Calculated properties

At the r2SCAN+SOC level, the neutral zirconium vacancy (V(Zr)) (site 1 of 3) in ordered Hf0.25Zr0.75Sb0.5P0.5 [#156] (simulation box of 32 atoms) shows a density of states N(E) averaged over approximately E_F ± 0.4 eV of 0.426 states/eV per atom.
At the DFT (LDA) level, chlorine at the sulfur position (Cl(S)) (site 2 of 2) in In5GaSe4S2 [#156] (1/6 substitution) (remark: doubtful: it includes the strain energy of another functional's geometry) shows a ΔE_sub of 0.63 eV.
According to hybrid DFT (HSE06), a neutral C vacancy (site 2 of 3) in Zr6C5O [C2/m] (36-atom cell) has a density of states N(E) averaged over approximately E_F ± 0.4 eV of 0.186 states/eV per atom.
At the SOGGA level, Sr2NiH5 [#107] (remark: doubtful: it includes the strain energy of another functional's geometry) shows an enthalpy of formation of -0.48 eV atom⁻¹.
At the r2SCAN+rVV10 level, the neutral oxygen vacancy (V(O)) (site 3 of 3) in FeTeO3F [#14] (simulation box of 48 atoms) (remark: not the ground state) shows a total magnetic moment per cell of 38 Bohr magnetons and a maximum atom-resolved spin moment of 4.056 Bohr magnetons.
According to MACE-MPA-0+D3(BJ) (machine-learned potential), a (100)-oriented surface of RuIn3 [#136] (7.0 Å slab) has a surface energy per unit area of 1.50 J m-2.
At the SevenNet-l3i5 (machine-learned potential) level, ordered In0.8Al0.2P0.4Sb0.6 [#8] shows a lowest zone-centre optic mode frequency (negative when imaginary) of 36.89 cm^-1.
At the vdW-DF level, the (110) surface of HgTl [Pm-3m] (5.3 Å film) shows a surface energy per unit area of 0.37 J m-2.
At the r2SCAN+D3(BJ) level, a 2D sheet of antimony sulfide (Sb2S3) [#11] (2-layer-thick film) shows a cleavage energy E_cl of 0.41 J m-2.
According to DFT (r2SCAN), antimony at the arsenic position (Sb(As)) (site 2 of 2) in Ca8As5S [#82] (1/10 substitution) has a ΔE_sub of 0.60 eV.
According to DFT-PBEsol, Si substituting for As (9-fold site) in ScRh6As4 [P-6m2] (1 in 12) has a density of states N(E) averaged over approximately E_F ± 0.4 eV of 0.525 states/eV per atom.
According to r2SCAN+D3(BJ), the neutral yttrium vacancy (V(Y)) in Mg2YPd3 [#123] (simulation box of 24 atoms) has a density of states N(E) averaged over approximately E_F ± 0.4 eV of 0.388 states/eV per atom.
At the TASK level, a neutral Al vacancy (site 2 of 2) in InAl2N3 [R3] (24-atom cell) shows a theoretical widest band gap in the vicinity of the Fermi level of 1.528 eV and a theoretical HOMO-LUMO gap of 0.151 eV.
According to DFT (r2SCAN), silver at the zinc position (Ag(Zn)) in Ca3Mg7Zn2 [#166] (1/8 substitution) has a density of states N(E) averaged over approximately E_F ± 0.4 eV of 0.548 states/eV per atom.
According to r2SCAN-L, In substituting for Au (11-fold site) in ZrAu3Al2 [P63/mmc] (1 in 18) has a density of states N(E) averaged over approximately E_F ± 0.4 eV of 0.414 states/eV per atom.
According to DFT (r2SCAN), Ca4GeTe5 [I4] has a V/N of 31.9 Å3/atom.
At the hybrid DFT (HSE06) level, a (110)-oriented surface of FeB-type titanium monosilicide [#62] (7.9 Å slab) shows a theoretical electronic band gap of 0.00 eV. As measured, bulk TiSi (Pnma) has a band gap of 0 eV (metallic, no gap).
According to optB88-vdW, the (010) surface of BaO3 [Aea2] (14.3 Å film) has a surface energy per unit area of 0.55 J m-2.
At the hybrid DFT (HSE06) level, Ti2NbVO8 [#44] (remark: doubtful: it includes the strain energy of another functional's geometry) shows an enthalpy of formation of -2.98 eV atom⁻¹.
At the DFT-PBEsol level, the (100) surface of VNi3 [Pmmn] (4.0 Å film) shows a theoretical electronic band gap of 0.00 eV.
According to DFT (LDA), Y substituting for Zr (11-fold site) in Zr6Bi2As [P31m] (1 in 18) (remark: doubtful: it includes the strain energy of another functional's geometry) has a ΔE_sub of -0.51 eV.
According to PBEsol+DMFT, a (100)-oriented surface of Mn3Co4Ga [#139] (4.0 Å slab) has a largest long-lived d-shell local moment in the paramagnetic state of 4.003 Bohr magnetons and a max. instantaneous d moment of 4.075 Bohr magnetons.
At the DFT-PBEsol level, MnCoPtAl [#216] shows a lowest zone-centre optic mode frequency (negative when imaginary) of 185.0 cm^-1.
At the DFT (r2SCAN) level, antimony at the lead position (Sb(Pb)) in Ba3ScPb2O9 [#164] (1/4 substitution) (remark: doubtful) shows a ΔE_sub of -4.40 eV.
According to TPSSh, orthorhombic vanadium(V) oxide [#59] has a theoretical widest band gap in the vicinity of the Fermi level of 2.835 eV and a theoretical HOMO-LUMO gap of 2.835 eV. As measured, V2O5 (Pmmn) has an optical gap of 2.31 eV (powder, diffuse reflectance).
At the r2SCAN+SOC level, BaIr4Ge6 [#121] shows a density of states N(E) averaged over approximately E_F ± 0.4 eV of 0.229 states/eV per atom.
At the DFT-PBEsol level, a (110)-oriented surface of ThAu2In [#225] (12.5 Å slab) shows a surface energy per unit area of 1.14 J m-2.
At the GAM level, a (11-20)-oriented surface of TlMnAsI6 [#149] (11.0 Å slab) shows a theoretical electronic band gap of 1.56 eV.
At the DFT-PBEsol level, a (0001)-oriented surface of Ru4Rh [#164] (21.3 Å slab) shows a density of states N(E) averaged over approximately E_F ± 0.2 eV of 1.082 states/eV per atom.
According to rVV10, sulfur at the selenium position (S(Se)) (next to 2 Ti and 1 Zr) in ordered Zr0.5Ti0.5Se2 [#10] (1/16 substitution) has a density of states N(E) averaged over approximately E_F ± 0.4 eV of 0.295 states/eV per atom.
According to mBEEF, a (100) thin film of CaCo2P2 (slab thickness of about 8 Å, indexed in the ordered cell, Ca atoms nearest the surface replaced with Ba) has a density of states N(E) averaged over approximately E_F ± 0.2 eV of 0.689 states/eV per atom.
According to HISS, a (11-20)-oriented surface of YTlSSe [#186] (6.0 Å slab) has an electron affinity χ of 2.16 eV.